Calculated properties

With r2SCAN, we obtain for Heusler AlMn2V (remark: doubtful) a density of states within about 0.2 eV of the Fermi level of 0.654 states/eV per atom, a mean Fermi velocity of 2.366 10⁵ m/s, a spin polarisation near the Fermi level of -82.31 % and a largest spin moment on one atom of 1.817 μB. In experiments on it, the ordered moment is 1.5 μB (for Mn, give or take 0.3, by neutron diffraction).